Calculated properties

DFT-PBEsol predicts that a (11-20)-oriented surface of wurtzite indium antimonide (4.7 Å thick layer) has an electron affinity χ of 3.67 eV. Measurements on InSb (F-43m) find an electron affinity of 4.59 eV.
DFT-PBEsol predicts that a two-dimensional crystal of In4Se3S (remark: doubtful) has an electron affinity χ of 4.49 eV.
DFT-r2SCAN predicts that a (11-20)-oriented surface of rhombohedral cadmium tin arsenide (R-3m) (4.0 Å thick layer) has an electron affinity χ of 3.91 eV. As measured, CdSnAs2 (I-42d) has an electron affinity of 4.9 eV.
HSE03 gives a sheet of Al2TeSe (R3m) (1 layer) (remark: doubtful) an electron affinity χ of 3.49 eV.
HSE06@PBE predicts that a (11-20)-oriented surface of trigonal MgCd2O3 (P3m1) (5.1 Å thick layer) has an electron affinity χ of 4.20 eV.
DFT-PBEsol predicts that a (11-20)-oriented surface of trigonal CSi3 (P3m1) (8.4 Å thick layer) has an electron affinity χ of 4.60 eV.
SCAN gives a two-dimensional crystal of trigonal ZrSSe (P3m1) (thickness of 2 layers) (remark: doubtful) an electron affinity χ of 5.30 eV.
rSCAN gives a (001)-oriented surface of hydrophilite (calcium chloride) (6.2 Å thick layer) an electron affinity χ of 1.50 eV.
HSE06@PBE gives a (010)-oriented surface of orthorhombic InGa2P3 (Imm2) (17.7 Å thick layer) an electron affinity χ of 4.19 eV.
DFT-r2SCAN predicts that a (110)-oriented surface of chalcopyrite CuTlSe2 (8.3 Å thick layer) has an electron affinity χ of 4.77 eV.
r2SCAN0+D4 gives the (11-20) surface of In2GaAl2P5 (R3m) (4.0 Å film) an electron affinity χ of 3.07 eV.
PBEsol+D3 gives a (11-20)-oriented surface of trigonal Ga3PAsSb (P3m1) (8.1 Å thick layer) an electron affinity χ of 3.94 eV.
DFT (LDA) predicts that a two-dimensional crystal of trigonal PtSeTe (P3m1) (1L) (remark: doubtful) has an electron affinity χ of 3.97 eV.
DFT-PBE predicts that the (010) surface of Mg2CdHg2S2Te3 (Cm) (8.7 Å film) has an electron affinity χ of 3.88 eV.
r2SCAN+rVV10 gives a sheet of MoO3-II (P21/m) (2 layers) an electron affinity χ of 6.86 eV. Measurements on MoO3 (Pnma) find an electron affinity of 6.4 eV.
DFT-r2SCAN gives the (11-20) surface of anti-CdCl2-type Cs2O (R-3m) (4.1 Å film) an electron affinity χ of 0.90 eV. In the lab, Cs2O (R-3m) shows an electron affinity of 0.6 eV.